First-principles data

Experiment gives LaKO2 (R-3m) a volume of 18.49 Å³/atom (diffraction). optPBE-vdW predicts that hexagonal LaKO₂ (P6₃/mmc) has a volume of 19 Å³ per atom.
vdW-DF gives monoclinic SnCa₂F₈ (C2/m) a volume of 15 Å³ per atom.